Ba2TiRuO6 (space group Fm-3m)
functional: MACE-MPA-0 (machine-learned potential)
bulk modulus B0: 168 GPa

NaCdP (space group P63mc)
functional: GGA-PBEsol
bulk modulus B0: 33 GPa

HfVO4 (space group Pc)
functional: MACE-MPA-0 (machine-learned potential)
bulk modulus B0: 191 GPa

Ca3AsBr3 (space group Pm-3m), fixed Ca3AsCl3 cell
functional: r²SCAN
bulk modulus B0: 56 GPa

B2 AlCo (space group Pm-3m)
functional: GGA-PBEsol
bulk modulus B0: 195 GPa
measured: bulk modulus 162 GPa

SnSi4C5 (space group I-4m2)
functional: PET-OMat-S (machine-learned potential)
bulk modulus B0: 186 GPa

rock-salt SnS (space group Fm-3m)
functional: GGA-PBE
bulk modulus B0: 54 GPa
measured: SnS (gamma): bulk modulus 86 GPa

Ga4AlP2Sb3 (space group R3m)
functional: PET-OMat-S (machine-learned potential)
bulk modulus B0: 53 GPa

Zr3Ge3N8 (space group R3)
functional: PET-OMat-S (machine-learned potential)
bulk modulus B0: 116 GPa

Be4PdZn (space group F-43m)
functional: PET-OMat-S (machine-learned potential)
bulk modulus B0: 142 GPa

Hg2ZnN2 (space group I4/mmm)
functional: PET-MAD-S 1.6 (machine-learned potential)
bulk modulus B0: 91 GPa

Ga4P2AsSb (space group P-42m), fixed In4P2AsSb cell
functional: MACE-MPA-0+D3(BJ) (machine-learned potential)
bulk modulus B0: 20 GPa

InGaN2 (space group P4/mmm)
functional: GGA-PBEsol
bulk modulus B0: 193 GPa

CoCu (space group Imma)
functional: MEAM (force field)
bulk modulus B0: 180 GPa

SnSi3C2Ge2 (space group Pmm2)
functional: PET-MAD-S 1.6 (machine-learned potential)
remark: doubtful: it relaxed to a cell whose proportions differ from the given one's by over 8%
bulk modulus B0: 111 GPa

Lu4Sb3P (space group Pm-3m)
functional: revTPSS
bulk modulus B0: 72 GPa

InGa2AlSb4 (space group R3m)
functional: MACE-MPA-0 (machine-learned potential)
bulk modulus B0: 47 GPa

LiInTe2 (space group P3m1)
functional: GGA-PBEsol
bulk modulus B0: 24 GPa

Zr3TiPt4Si4 (space group Pm)
functional: PET-MAD-S 1.6 (machine-learned potential)
bulk modulus B0: 171 GPa

B1 VC
functional: GFN1-xTB (tight binding)
bulk modulus B0: 213 GPa

Ga3PAs2 (space group P3m1)
functional: PET-OMat-S (machine-learned potential)
bulk modulus B0: 64 GPa

Mg2SSe (space group P-4m2)
functional: PET-OMAD-S+D3(BJ) (machine-learned potential)
bulk modulus B0: 55 GPa

InGa2P3 (space group P63mc)
functional: r²SCAN
bulk modulus B0: 79 GPa

Ni3Si (space group Pm-3m)
functional: LDA
bulk modulus B0: 257 GPa